First-principles data

* trigonal Fe₂Si₃ [P-3m1], neutral Si-on-Fe antisite defect (SiFe), simulation box of 30 atoms: r²SCAN electronic density of states near the Fermi level (within about 0.4 eV) 0.406 states/eV per atom
* monoclinic GaAl₂Te₃ [C2/m]: r2SCAN+D3(BJ) CBM effective mass 0.36 mₑ
* (100)-oriented tetragonal CeOsSi₃ surface [I4mm], t_film = 8.3 Å: HSE06 (remark: doubtful: it includes the strain energy of another functional's geometry) surface formation energy 1.67 J m⁻²
* orthorhombic Mg₅Y₃ [Cmmm], neutral Mg-site vacancy (VMg) (site 1 of 3), simulation box of 32 atoms: BEEF-vdW electronic density of states near the Fermi level (within about 0.4 eV) 0.919 states/eV per atom
* (110)-oriented tetragonal FeCuO surface [P4/nmm], t_film = 8.0 Å: HSE06 (remark: not the ground state; doubtful: it includes the strain energy of another functional's geometry) surface formation energy 0.15 J m⁻²
* rhombohedral NaRhSe₂ [R-3m]: PBEsol computed Eg^dir 0.693 eV
* KCaAs [P4/nmm], (100) surface, 10.1 Å film: HSE06 computed Eg^dir 1.661 eV
* bromellite (BeO), Ag substituting for Be, 1 in 18: PBEsol+D3(BJ) net spin magnetization integrated over the cell 1 μ_B, maximum site-projected spin moment 0.358 μ_B
* (010)-oriented monoclinic FeAsO₄ surface [P2₁/c], t_film = 12.2 Å: HSE06 (remark: not the ground state) computed band gap 3.57 eV
* (110)-oriented cubic HfAuCuIn surface [F-43m], t_film = 4.6 Å: r2SCAN+SOC electronic density of states near the Fermi level (within about 0.2 eV) 0.630 states/eV per atom
* monoclinic Cd₅HgSe₄Te₂ [Cm], neutral Te-site vacancy (VTe) (next to 3 Cd and 1 Hg), 36-atom cell, chemical potentials of the pure elements: PET-OMAD-S (machine-learned potential) energy of formation 1.73 eV
* tetragonal ScRhCu₂ [I4/mmm]: r2SCAN-L computed band gap 0.00 eV
* PuOBr [P4/nmm], (100) surface, 10.1 Å film: r²SCAN net magnetization 1.67 μ_B/atom
* trigonal ordered CdS₀.₁₂₅Se₀.₈₇₅ [P3m1], neutral Cd-site vacancy (VCd) (site 8 of 8), simulation box of 48 atoms: r²SCAN computed largest energy gap near the Fermi level 1.062 eV, computed occupied-unoccupied gap 0.000 eV
* SnSbAs2 [R3m], Cd substituting for Sb, 1 in 7: r2SCAN+rVV10+SOC (remark: doubtful: the average over energy may be far from the value at the Fermi level itself, and can even change the other way) electronic density of states near the Fermi level (within about 0.4 eV) 0.361 states/eV per atom
* BaBiBO4 [C2/m], neutral O interstitial, 42-atom cell, from the pure elements: optB88-vdW (remark: doubtful: it includes the strain energy of another functional's geometry) energy of formation 0.30 eV
* trigonal Zr₄TiNbN₆ [P3m1], neutral Nb-on-Zr antisite defect (NbZr) (site 4 of 4), simulation box of 48 atoms: PBEsol (remark: doubtful: the cells may differ in a second way, such as a distortion that only some of them made, so their differences needn't come from the stated change) electronic density of states near the Fermi level (within about 0.4 eV) 0.363 states/eV per atom
* CsLiTeCl6 [P312], (11-20) surface, 9.9 Å film: r²SCAN computed band gap 1.64 eV
* (11-20)-oriented trigonal MgCd₂SSe₂ surface [P3m1], t_film = 9.7 Å: PBEsol surface formation energy 0.70 J m⁻²
* α-CaB₂H₈ [Fddd], neutral B-site vacancy (VB), simulation box of 44 atoms: DD-RSH-CAM computed largest energy gap near the Fermi level 5.573 eV, computed occupied-unoccupied gap 2.373 eV, net spin magnetization integrated over the cell 1 μ_B, maximum site-projected spin moment 0.055 μ_B
* cubic WPbO₄ [P2₁3], Bi on the W site (BiW), 1 of 4 replaced: r²SCAN (remark: doubtful) lattice constant a 7.325 Å, mean dopant–neighbour distance over the 4 closest atoms 2.027 Å, ΔV/V (per-atom volumes) -2.304 %
* rhombohedral Cd₄Hg₃S₆Se [R3m], neutral S-site vacancy (VS) (site 6 of 6), 42-atom cell, chemical potentials of the pure elements: PET-OMat-S (machine-learned potential) energy of formation 1.64 eV
* (100)-oriented monoclinic FeBi₂F₈ surface [C2/m], t_film = 9.3 Å: HISS net magnetization 0.36 μ_B/atom
* cubic BaGe₂ [P4₃32]: PBEsol atomic volume 27.3 Å³ per atom [lab value: BaGe2 (I41/amd): volume 27.76 Å³/atom (diffraction)]